First-principles data

Measurements on InSe (R3m) find a band gap of 1.35 eV (layered bulk crystal, polytype not specified, optical transmission). With PBE0, we obtain for gamma-InSe in R3m a calculated electronic band gap of 1.51 eV.